First-principles data

Crystal & Space group & System & observed & Method & Remark & Result \\
\hline
YScGaN3 & C2/m & - & - & optB88-vdW & - & CBM effective mass 0.39 m_e \\
Pt2Al3 & P-3m1 & at 12 GPa & - & DFT-PBEsol & - & DOS near EF (about ±0.2 eV) 0.168 states/eV per atom \\
ZrHfO4 & P-4m2 & +2% biaxial strain in the (001) plane, other dimensions held & - & AM05 & - & E(ε) − E(0) 15.36 meV atom⁻¹; average in-plane stress (tensile positive) 11.02 GPa \\
NbTaN2 & No. 25 & - & - & PW91 & - & DOS near EF (about ±0.2 eV) 0.061 states/eV per atom \\
Na3Y3Se5S & Cm & at 1 GPa & - & DFT-PBEsol & without LO-TO splitting & highest phonon wavenumber at q = 0 (without LO–TO splitting) 245 cm-1 \\
ZrCl4 & P2/c & - & - & HSE06@PBE & - & theoretical Eg (direct) 5.216 eV \\
calcite-type chromium orthoborate & - & - & - & SCAN & - & maximum local spin moment 2.875 μ_B \\
AgCsO & No. 139 & +2% isotropic strain within the (001) plane & unstrained AgCsO (I4/mmm): a = 10.243, c = 6.168 Å (diffraction); unstrained AgCsO (KAgO type, I-4): density 5.1 g/cm³ (directly measured density) & DFT-PBE & - & lattice parameter along the a axis 10.63 Å; unit-cell parameter c 6.203 Å; ρ_calc 4.871 g/cm3; mean nearest-neighbour distance 2.423 Å; shortest O nearest-neighbour distance 2.077 Å; distance from oxygen to the furthest atom in its first coordination sphere 2.077 Å \\
Ge2SSe & No. 166 & - & - & DFT-PBE & - & E_form -0.2 eV per atom \\
ScBi2SbSe2Te4 & - & ultrathin sheet, biaxially strained in plane by +1.5% & - & DFT-PBE & doubtful & ionization potential (IP) 5.5 eV \\
Sc2PBr2Cl & No. 47 & -1% isotropic strain within the (010) plane & - & DFT-PBE & - & distance from chlorine to the furthest atom in its first coordination sphere 2.564 Å; (010) out-of-plane strain 0.276 % \\
Al4NPAs2 & R3m & - & - & GFN1-xTB (tight binding) & - & arithmetic mean of the Voigt and Reuss shear moduli 27.78 GPa; modulus of elasticity (Hill average) 73.86 GPa; single-crystal elastic constant C11 117.3 GPa; single-crystal elastic constant C12 56.33 GPa; single-crystal elastic constant C13 42.91 GPa; single-crystal elastic constant C33 130.8 GPa \\
SnTiSSe3 & - & ultrathin sheet, -2% uniaxial strain along the shortest lattice vector & - & DFT-PBE & - & in-plane strain perpendicular to the loading direction 0.940 % \\
Mo2WTe6 & No. 156 & - & - & rev-vdW-DF2 & - & average volume per atom 26 Å³ per atom \\
Ge2As2Te5 & No. 164 & +1.6% isotropic strain within the (0001) plane & - & rev-vdW-DF2 & - & average volume per atom 28 Å³ per atom \\
PbZrBa2O6 & No. 38 & at the lattice parameters of Ba2ZrTiO6 & - & DFT-PBE & - & theoretical Eg 1.5 eV \\